Calculated properties

## HfZrTiNi$_4$As$_4$ in Pm, no. 6
DFT-r2SCAN results
average volume per atom: 15.5 Å3/atom

## Nb2MoFe in P4/mmm
DFT-r2SCAN results
average volume per atom: 15.8 Å3/atom

## Zr$_2$CuSb$_3$ in P$\bar{4}$m2, no. 115
DFT-r2SCAN results
average volume per atom: 22.2 Å3/atom
experimental value: volume 22.51 Å³/atom (diffraction)

## Hf2RhAl3 in P63/mmc
DFT-r2SCAN results
average volume per atom: 16.7 Å3/atom